Calculated properties

| Formula | Space group | Theory | Cell volume per atom [A^3/atom] | experiment |
|---|---|---|---|---|
| Pr3MnBi5 | P63/mcm | GGA-PBE | 29.8 | volume 28.43 Å³/atom (193 K, diffraction) |
| V7WCN5 | Amm2 | r²SCAN | 9.9 | - |